Calculated properties

LiAu2Sb2 (I4/mmm), at 1.5 GPa by DFT (r2SCAN) -> volume 24.3 Å³/atom
rock-salt scandium bismuthide, uniaxial strain ∥ [111]: -0.5% by PET-MAD-S 1.6 (machine-learned potential) -> volume 27.3 Å³/atom
monoclinic Ta4CoNi3Si4 (tantalum cobalt nickel silicide) (Pm) by MACE-MPA-0 (machine-learned potential) -> shear modulus (Hill average) 115.7 GPa, Young's modulus (Hill average) 300.1 GPa, Poisson's ratio (Hill average) 0.297, longitudinal speed of sound in a polycrystal 6.005 km/s, transverse speed of sound in a polycrystal 3.224 km/s, elastic Debye temperature 452.1 K
trigonal ordered CdS0.5Se0.5 (P3m1) by DFT-PBEsol -> computed smallest direct gap 0.482 eV
orthorhombic ordered Sn0.5Si0.5O2 (Cmmm) by DFT-PBE (remark: without LO-TO splitting) -> highest zone-center phonon frequency 807 cm-1
tetragonal SiTi (I-4m2) by DFT (r2SCAN) -> volume 15.9 Å³/atom
tetragonal Gd2NiIn10 intermetallic (I4/mmm) by PBE+U -> largest spin moment on one atom 6.990 μB
orthorhombic TiTaAl2 intermetallic (Amm2) by DFT-PBEsol -> lattice constant a 2.801 Å, lattice constant b 5.598 Å, lattice constant c 24.60 Å, density 7.303 g/cm³, mean distance to the nearest neighbour 2.796 Å, shortest distance from Al to its first shell of neighbours 2.784 Å
monoclinic ordered Sn0.25Ge0.75Se0.75Te0.25 (Pm), uniaxial strain ∥ [010]: +1.5% by rev-vdW-DF2 -> computed band gap 0.51 eV
tetragonal FeAu2Ni intermetallic (P4/mmm) by EAM (force field) (remark: not the ground state) -> elastic constant C44 64.70 GPa, Poisson's ratio (Hill average) 0.376, longitudinal speed of sound in a polycrystal 3.672 km/s, transverse speed of sound in a polycrystal 1.638 km/s, elastic Debye temperature 227.7 K
monoclinic ordered CsGeCl1.5Br1.5 (Cm) by revPBE (remark: doubtful: the gap is so narrow that the bands may be inverted) -> mean electron effective mass 0.07 m_e
HfZrCoP (P21/m) by PET-OMat-S (machine-learned potential) -> volume 16.4 Å³/atom
rhombohedral Ge3N8Zr3 (R3) by GLLB-SC -> mean electron effective mass 0.89 m_e
Ga2TeSe (R3m), -2% biaxial strain in the (0001) plane by SevenNet-0+D3(BJ) (machine-learned potential) -> lowest optical phonon at the zone centre (negative if imaginary) 42.73 cm⁻¹
CdCl2-type nickel chloride, +1% (0001) biaxial strain by rev-vdW-DF2 -> largest spin moment on one atom 1.426 μB, energy relative to the unstrained cell 1.094 meV/atom, mean in-plane stress, positive in tension 1.171 GPa; vs experiment: unstrained NiCl2 (R-3m): ordered moment 2.11 μB (for Ni)
Y3Sc2InN6 (P3m1) by DFT-PBE -> computed band gap 0.53 eV
TaNbO5 (Pm) by DFT-PBEsol -> formation energy -2.83 eV/atom
LiMn4O8 (R-3m) by DFT-PBEsol (remark: doubtful) -> density of states within about 0.4 eV of the Fermi level 0.311 states/eV per atom, spin polarisation near the Fermi level -98.72 %
rhombohedral ordered InP0.375As0.625 (R3m) by GFN1-xTB (tight binding) -> volume 27.5 Å³/atom
tetragonal AgInO (silver indium oxide) (P4/mmm), under 2.5 GPa pressure by DFT-PBEsol -> density 8.048 g/cm³, mean distance to the nearest neighbour 2.273 Å
trigonal GeMgNP (P3m1), uniaxial strain ∥ [11-20]: +2% by DFT-PBEsol -> lowest optical phonon at the zone centre (negative if imaginary) 135.0 cm⁻¹, mean electronic relative permittivity 8.091, long-wavelength refractive index (mean over directions) 2.845
orthorhombic CoCu2Al intermetallic (Immm), -0.75% (001) biaxial strain by DFT-PBEsol -> lattice constant a 2.764 Å, lattice constant b 3.962 Å, lattice constant c 8.337 Å, density 7.748 g/cm³, mean distance to the nearest neighbour 2.415 Å, shortest distance from Cu to its first shell of neighbours 2.416 Å
NbTe (P-3m1) by rVV10 -> computed band gap 0.00 eV
trigonal ordered NaAlS0.5Se1.5 (P3m1) by PBE+D3(BJ) -> formation energy -0.87 eV/atom
orthorhombic TiTaNbRu3 intermetallic (Pmm2), -0.75% (001) biaxial strain by PET-OMAD-S (machine-learned potential) -> volume 15.0 Å³/atom
Al4SbN3 (Cm) by optB88-vdW -> volume 15.3 Å³/atom
monoclinic ordered Hf0.25Ti0.75C (C2/m) by PET-OMat-S (machine-learned potential) -> formation energy -0.87 eV/atom
Sc2S2Se (P-3m1) by DFT (LDA) -> computed band gap 1.02 eV
rhombohedral Au4InSb (gold indium antimonide) (R3) by PET-OMat-S (machine-learned potential) (remark: without LO-TO splitting) -> highest zone-center phonon frequency 161 cm-1
SrCaTi2O6 (P4/mmm), on the lattice of SrCaZr2O6 by revPBE -> computed band gap 1.49 eV
monoclinic RbTlBi2O4 (rubidium thallium bismuth oxide) (C2) by SevenNet-0+D3(BJ) (machine-learned potential) -> shear modulus (Hill average) 10.76 GPa, Young's modulus (Hill average) 28.21 GPa, Poisson's ratio (Hill average) 0.310, longitudinal speed of sound in a polycrystal 2.258 km/s, transverse speed of sound in a polycrystal 1.184 km/s, elastic Debye temperature 143.2 K
tetragonal Ge2IrNi3Si2 (I4mm) by DFT-PBE -> lattice constant a 4.631 Å, lattice constant c 9.810 Å, density 8.993 g/cm³, mean distance to the nearest neighbour 2.430 Å, shortest distance from Si to its first shell of neighbours 2.443 Å, longest distance from Si to its first shell of neighbours 2.467 Å